First-principles data

## hcp Ni (space group P6₃/mmc), (101̄0) surface plane, 10.6 Å slab
r²SCAN+rVV10 results
net magnetic moment: 0.7 μB/atom

## NiPd (space group P3̄m1), (101̄0) surface plane, 4.7 Å slab
GGA-PBE results
net magnetic moment: 0.5 μB/atom

## VO₂(B), (0 0 1) surface plane, 12.3 Å slab
GGA-PBE results
net magnetic moment: 0.3 μB/atom

## CuAl2-type CrSb2 (space group I4/mcm), (101) surface, 8.5 Å film
GGA-PBEsol results
net magnetic moment: 0.7 μB/atom

## Co₂Cu (space group P2/m), (0 0 1) surface plane, 18.2 Å slab
GGA-PBE results
net magnetic moment: 1.1 μB/atom

## FeNiB₂, film, in (010) orientation,, ~7 Å thick, indexed on the ordered crystal's axes, outermost Fe replaced by Mn
GGA-PBE results
net magnetic moment: 0.4 μB/atom

## CsCl-type TiCo, (1 1 0) surface plane, 8.4 Å slab
vdW-DF results
net magnetic moment: 0.1 μB/atom

## bcc Fe (space group Im3̄m), (0 0 1) surface plane, 8.5 Å slab
GGA-PBE results
net magnetic moment: 2.7 μB/atom

## EuCd2As2 (space group P-3m1), (0001) surface, 14.5 Å film
GGA-PBE results
net magnetic moment: 1.4 μB/atom

## FeCo₂Ni₃ (space group P4mm), (1 1 0) surface plane, 6.9 Å slab
AM05 results
net magnetic moment: 1.4 μB/atom

## O1-CoO2 (space group P-3m1)
LDA results
net magnetic moment: 0.2 μB/atom

## O3-type NaCrS₂, (112̄0) surface plane, 5.3 Å slab
GGA-PBEsol results
net magnetic moment: 0.5 μB/atom

## RuNbO₄ (space group Cmmm)
PBE+U results
net magnetic moment: 0.0 μB/atom

## MgMnMo₂N₄ (space group P3̄m1), (112̄0) surface plane, 5.7 Å slab
GGA-PBEsol results
net magnetic moment: 0.3 μB/atom

## alpha-Co, (0001) surface plane, 6.0 Å slab
LDA (VWN) results
net magnetic moment: 1.7 μB/atom

## W₂MoCrN₄ (space group Cm), (0 1 0) surface plane, 4.2 Å slab
r²SCAN results
net magnetic moment: 0.2 μB/atom

## Fe4B3 (space group C2/c), (001) surface, 11.2 Å film
r²SCAN results
net magnetic moment: 1.2 μB/atom

## NiFe (space group R3̄m)
r²SCAN results
net magnetic moment: 1.7 μB/atom
lab value: Fe0.5Ni0.5 (alloy, Fm-3m): saturation moment per atom = 1.69 μB (experimental value quoted from Swartzendruber et al.)

## EuS (space group Fm3̄m), (0 0 1) surface plane, 8.6 Å slab
GGA-PBEsol results
net magnetic moment: 3.5 μB/atom

## FeI2 (space group P-3m1)
LDA (VWN) results
remark: not the ground state
net magnetic moment: 1.3 μB/atom

## TiVO₄ (space group I4̄m2), (1 0 0) surface plane, 3.8 Å slab
LDA results
net magnetic moment: 0.1 μB/atom

## elpasolite Rb₂NaCoF₆, (1 1 0) surface plane, 6.1 Å slab
r²SCAN results
net magnetic moment: 0.4 μB/atom

## CrF₂ (space group P2₁/c), (0 1 0) surface plane, 6.9 Å slab
GGA-PBEsol results
net magnetic moment: 1.3 μB/atom

## TiAu₂, film, in (001) orientation,, thickness t ≈ 13 Å
r²SCAN results
remark: doubtful
net magnetic moment: 0.3 μB/atom

## TiCrS₄ (space group P2/m), two-dimensional crystal, 2-layer
HSEsol results
net magnetic moment: 0.4 μB/atom

## CoPtCu₅ (space group Cm), (0 1 0) surface plane, 6.5 Å slab
GGA-PBEsol results
net magnetic moment: 0.2 μB/atom

## CoPd, (100) film, about 8 Å thick ({110} on the underlying cubic axes), with Ir for the outermost Pd
LDA results
net magnetic moment: 1.2 μB/atom

## HfVN₂ (space group P6̄m2), (112̄0) surface plane, 8.9 Å slab
GGA-PBEsol results
net magnetic moment: 0.2 μB/atom

## PdNi3 (space group Pmmm), (110) surface, 6.2 Å film
GGA-PBEsol results
net magnetic moment: 0.7 μB/atom

## Mn₂RuGe (space group Ama2)
GGA-PBEsol results
remark: doubtful
net magnetic moment: 0.5 μB/atom

## TiVP₄O₁₄ (space group P1)
GGA-PBE results
net magnetic moment: 0.1 μB/atom

## Fe₃Ga, film, in (111) orientation,, thickness ≈ 8 Å, Ni substituted for the outermost Fe
GGA-PBE results
net magnetic moment: 1.1 μB/atom